Calculated properties

At the a calculation of effective masses (r2SCAN on HSE06's structure, without spin-orbit coupling) level, defect chalcopyrite zinc thiogallate shows a density-of-states mass of the electrons of 0.25 mₑ, a density-of-states mass of the holes of 3.53 mₑ, a mean hole mass of 1.08 mₑ, an electrons' least distance to the next band, among the states near their edge of 0.79 eV, an electron mass in the lightest direction of 0.24 mₑ and an electron mass in the heaviest direction of 0.29 mₑ. At the r2SCAN+rVV10 level, La4Te3 (space group I-43d) shows a net magnetic moment of 0.00 μB per atom. At the r²SCAN level, tetragonal BaCdFP (space group P4/nmm) shows a density of 5.48 g/cm³ and an energy above competing phases of -8 meV/atom. According to r2SCAN+rVV10, cubic ordered CdTe0.25Se0.75(110) surface (space group P-43m) has a surface energy of 0.43 J/m². According to HSE06, pyroxene-type BiGaO3 (temperature: 300) has a lattice thermal conductivity in its best direction at 300 K by the Boltzmann equation in HSE06 of 4.33 W/(m K), a mean lattice thermal conductivity with one isotope of each element at 300 K by the Boltzmann equation in HSE06 of 2.92 W/(m K), a share of the heat-carrying phonons' scattering that is by four-phonon collisions at 300 K by the Boltzmann equation in HSE06 of 13.0 %, a free path beyond which half of the heat is carried at 300 K by the Boltzmann equation in HSE06 of 11.3 nm, a lattice thermal conductivity along a at 300 K by the Boltzmann equation in HSE06 of 4.33 W/(m K) and a lattice thermal conductivity along b at 300 K by the Boltzmann equation in HSE06 of 2.72 W/(m K). At the r2SCAN+rVV10 level, orthorhombic Ba2MgS3 (space group Pnma) shows a formation energy of -2.20 eV per atom. According to r²SCAN, cubic ordered ZnSe0.25S0.75 (space group P-43m) has a lattice thermal conductivity along a at 300 K by the Boltzmann equation in r2SCAN of 21.11 W/(m K), a lattice thermal conductivity along b at 300 K by the Boltzmann equation in r2SCAN of 21.11 W/(m K), a lattice thermal conductivity along c at 300 K by the Boltzmann equation in r2SCAN of 21.11 W/(m K), a free path beyond which half of the heat is carried at 300 K by the Boltzmann equation in r2SCAN of 323.0 nm, a mean lattice thermal conductivity with one isotope of each element at 300 K by the Boltzmann equation in r2SCAN of 22.40 W/(m K) and a share of the heat-carrying phonons' scattering that is by four-phonon collisions at 300 K by the Boltzmann equation in r2SCAN of 14.5 %. At the r²SCAN level, CaGe2O5 (space group Cmce) shows a volume of 10.9 Å³ per atom. In experiments on CaGe2O5 (P1), the volume is 11.28 Å³/atom (diffraction). At the strained cells' levels (r2SCAN, without spin-orbit coupling) level, Ag2CdGeTe4 (space group I-4) shows a holes' deformation potential of 2.8 eV. At the r²SCAN level, orthorhombic BaIn6Ir (space group Immm) shows a net magnetic moment of 0.00 μB per atom. At the r²SCAN level, Nb8InC4 (space group C2/m) shows a plasma energy in r2SCAN of 2.79 eV, a resistivity at 300 K of a square wire 8 nm wide in r2SCAN of 53.2 μΩ cm, a phonon-limited resistivity at 77 K by Ziman's formula in r2SCAN of 8.02 μΩ cm, a Drude lifetime of the electrons at 300 K in r2SCAN of 9.3 fs, a rise of the phonon-limited resistivity with temperature at 300 K in r2SCAN of 0.399 % per K and a ratio of the highest to the lowest resistivity by direction of 2.51. According to HSE06, tetragonal Ca2Na2Nb5O16Rb (space group P4/mmm) has a formation energy of -2.74 eV per atom. According to r²SCAN, WMo2 (space group Fmmm) has a volume of 15.7 Å³ per atom. At the r²SCAN level, rhombohedral C2NbTi (space group R-3m) shows a resistivity at 300 K of a square wire 8 nm wide in r2SCAN, with any correction for spin-orbit coupling of 32.7 μΩ cm, a Drude lifetime of the electrons at 300 K in r2SCAN, with any correction for spin-orbit coupling of 7.4 fs, a phonon-limited resistivity at 77 K by Ziman's formula in r2SCAN, with any correction for spin-orbit coupling of 1.41 μΩ cm, a plasma energy in r2SCAN, with any correction for spin-orbit coupling of 5.92 eV, a rise of the phonon-limited resistivity with temperature at 300 K of 0.465 % per K and a ratio of the highest to the lowest resistivity by direction in r2SCAN, with any correction for spin-orbit coupling of 1.06. According to PBEsol, monoclinic Lu6STe2 (space group P21/c) has a phonon-limited resistivity at 300 K along the best direction of 175.53 μΩ cm, a ratio of the highest to the lowest resistivity by direction of 1.31, a phonon-limited resistivity at 77 K by Ziman's formula of 45.14 μΩ cm, a rise of the phonon-limited resistivity with temperature at 300 K of 0.343 % per K, a Drude lifetime of the electrons at 300 K of 8.7 fs and a plasma energy in PBEsol of 1.65 eV. According to r2SCAN+rVV10, monoclinic C2La2N4O (space group C2/c) has a formation energy of -1.52 eV per atom.